Computed values

We ran r2SCAN on NaRu2Si2 (I4/mmm, tetragonal) and found that its volume is 16.4 Å³ per atom.

We ran r2SCAN on Cd2(CN2)F2 (C2/m, monoclinic) and found that its volume is 14.5 Å³ per atom.

When C15 ZrFe2 (Fd-3m) is calculated with PBE, the volume is 14.5 Å³ per atom. In experiments on it, the volume is 14.83 Å³/atom (diffraction).

We ran PBE on Ni3P (I-4) and found that its volume is 11.0 Å³ per atom. Measurements on Ni3P (I-4) find a volume of 10.98 Å³/atom (diffraction).

We ran r²SCAN+rVV10 on KPd3Te3 (P31m, trigonal) and found that its volume is 27.2 Å³ per atom.

When LuMg3 (C2/m, monoclinic) (non-spin-polarized) is calculated with r2SCAN, the volume is 24.2 Å³ per atom.

We ran r²SCAN+U+rVV10 on MnTi2Cl6 (P-3m1) and found that its volume is 22.9 Å³ per atom.

When MoB2O6 (Pmn21, orthorhombic) is calculated with r2SCAN, the volume is 12.3 Å³ per atom.

We ran r2SCAN on EuPd2P2 (I4/mmm) and found that its volume is 17.1 Å³ per atom.

When matlockite-type europium fluorobromide is calculated with r²SCAN+rVV10, the volume is 21.0 Å³ per atom.

We ran r2SCAN on Li3Eu4As3F2 (R3m, rhombohedral) and found that its volume is 20.8 Å³ per atom.

When HoTa4C5 (R-3m, rhombohedral) is calculated with PBE, the volume is 11.9 Å³ per atom.

When NaTlCdTe2 (I-4m2) is calculated with r²SCAN+rVV10, the volume is 31.9 Å³ per atom.

We ran r2SCAN on Sc2(SO4)3 (scandium sulfate) (R-3c, rhombohedral) and found that its volume is 14.8 Å³ per atom. As measured, it has a volume of 14.46 Å³/atom (diffraction).

When GdRhPb (P-62m) is calculated with r2SCAN, the volume is 22.2 Å³ per atom.

When Sr8Fe2Sb2O7 (R-3m) is calculated with r2SCAN, the volume is 18.9 Å³ per atom.

When NbSeBr (P-4m2) is calculated with r²SCAN+rVV10, the volume is 23.8 Å³ per atom.

We ran r2SCAN on BeP2O6 (beryllium metaphosphate) (C2, monoclinic) and found that its volume is 16.6 Å³ per atom. In experiments on BeP2O6 (P21/c), the volume is 11.51 Å³/atom (diffraction).

We ran PBE on Na2FeS2 (Ibam, orthorhombic) and found that its volume is 20.8 Å³ per atom.

When VBr2 (vanadium(II) bromide) (P312, trigonal) is calculated with r²SCAN+rVV10, the volume is 24.4 Å³ per atom.

We ran r2SCAN on PtHg4 (Im-3m, cubic) and found that its volume is 24.8 Å³ per atom. In the lab, it shows a volume of 23.67 Å³/atom (diffraction).

When RbPbF3 (rubidium lead fluoride) (I4/mcm, tetragonal) is calculated with HSEsol, the volume is 20.6 Å³ per atom.

When MnI2 (manganese(II) iodide) (Ibam, orthorhombic) is calculated with r²SCAN+rVV10, the volume is 38.7 Å³ per atom.

When NiCrO3 (R3c, rhombohedral) is calculated with r²SCAN+U+rVV10, the volume is 9.4 Å³ per atom.